orthorhombic ordered Sn0.5Ge0.5O2 (Cmmm), superlattice period 1 + 1
functional: PET-OMat-S (machine-learned potential)
atomic volume: 11.2 Å³/atom

tetragonal ordered InAs0.5P0.5 (P4/mmm), superlattice period 1 + 1
functional: LDA
atomic volume: 21.4 Å³/atom

tetragonal PtMn2Ni2 (P4/m), superlattice period 1 + 1
functional: r²SCAN
atomic volume: 13.0 Å³/atom

trigonal TiNbC (P3m1), superlattice period 3 + 3
functional: PBEsol
atomic volume: 13.3 Å³/atom

monoclinic Au3GaTe2Se2 (Cm), superlattice period 2 + 2
functional: PBEsol
atomic volume: 26.8 Å³/atom

tetragonal TiWMn (I4mm)
functional: SCAN
atomic volume: 13.9 Å³/atom

triclinic ordered CuIn0.5Al0.5STe0.5Se0.5 (P1), superlattice period 1 + 1
functional: PET-MAD-S 1.6 (machine-learned potential)
atomic volume: 22.6 Å³/atom

monoclinic ordered GaP0.5Sb0.5 (Cm)
functional: LDA
atomic volume: 23.6 Å³/atom

HfFeZn4 (F-43m)
functional: PBEsol
atomic volume: 13.7 Å³/atom

Fe2MnPt (P-6m2)
functional: r²SCAN
atomic volume: 13.7 Å³/atom

tetragonal BaNiRuGe2 (I-4m2)
functional: SevenNet-0 (machine-learned potential)
remark: doubtful: it relaxed to a cell whose proportions differ from the given one's by over 8%
atomic volume: 21.2 Å³/atom

orthorhombic OsAl2 (Pnma)
functional: HSE12
atomic volume: 13.8 Å³/atom

orthorhombic Co4Ni (Immm)
functional: EAM (force field)
atomic volume: 11.1 Å³/atom

monoclinic Mg4Ag6InHg (P2/m), superlattice period 1 + 1
functional: PBEsol
atomic volume: 18.0 Å³/atom

cubic ordered CsSn0.5Ge0.5I3 (Fm-3m), superlattice period 1 + 1
functional: PET-OMat-S (machine-learned potential)
atomic volume: 46.5 Å³/atom

trigonal ordered Hf0.5Ti0.5Br1.5Cl1.5 (P-31m), superlattice period 2 + 2
functional: r2SCAN+D3(BJ)
atomic volume: 27.7 Å³/atom

orthorhombic ordered PtPdNiAl0.5Ga0.5 (Pmmm), superlattice period 2 + 2
functional: r²SCAN
remark: doubtful
atomic volume: 13.5 Å³/atom

orthorhombic PbGe3C (Imm2)
functional: SevenNet-l3i5 (machine-learned potential)
atomic volume: 20.5 Å³/atom

orthorhombic Nb2Pd3Pt3 (Pmmm), superlattice period 1 + 1
functional: HSE06
atomic volume: 15.3 Å³/atom

cubic lanthanum aluminum oxide
functional: MACE-MPA-0 (machine-learned potential)
atomic volume: 11.1 Å³/atom
experimental value: volume 11.11 Å³/atom (diffraction)

MnP-type NiSi (Pnma)
functional: SOGGA
atomic volume: 11.7 Å³/atom
experimental value: volume 12.15 Å³/atom (diffraction)

Ba2CuAgSb2 (P-6m2), 1 + 1 superlattice
functional: PET-OMat-S (machine-learned potential)
atomic volume: 31.1 Å³/atom

orthorhombic ordered Ta0.5Nb0.5MnFe (Imm2), superlattice period 1 + 1
functional: PET-OMat-S (machine-learned potential)
atomic volume: 13.0 Å³/atom

orthorhombic WO2 (tungsten dioxide) (Pnma)
functional: r²SCAN
atomic volume: 11.9 Å³/atom
experimental value: WO2 (P21/c): volume 11.09 Å³/atom (diffraction)

NbGeO4 (P-421m), 2 + 2 superlattice
functional: r²SCAN
atomic volume: 10.7 Å³/atom

FeCoC (P2/m), 1 + 1 superlattice
functional: PET-OMat-S (machine-learned potential)
atomic volume: 9.3 Å³/atom

hexagonal ordered HfZrCSe0.5S0.5 (P-6m2), superlattice period 1 + 1
functional: PET-OMAD-S (machine-learned potential)
atomic volume: 15.2 Å³/atom

hexagonal SrO (strontia) (P63/mmc)
functional: rigid-ion Morse (force field)
atomic volume: 17.2 Å³/atom
experimental value: SrO (Fm-3m): volume 17.19 Å³/atom (298 K, diffraction)

rhombohedral Ti2In2N (R-3m)
functional: PET-OMat-S (machine-learned potential)
atomic volume: 16.8 Å³/atom

orthorhombic AgAuGa2S4 (P2221), superlattice period 2 + 2
functional: r²SCAN
atomic volume: 21.5 Å³/atom

hexagonal CaAuBi (P63mc)
functional: r²SCAN
atomic volume: 26.3 Å³/atom
experimental value: CaAuBi (F-43m): volume 26.80 Å³/atom (diffraction)

orthorhombic Cu2GeS3 (copper germanium sulfide) (Imm2)
functional: PET-OMAD-S (machine-learned potential)
atomic volume: 17.9 Å³/atom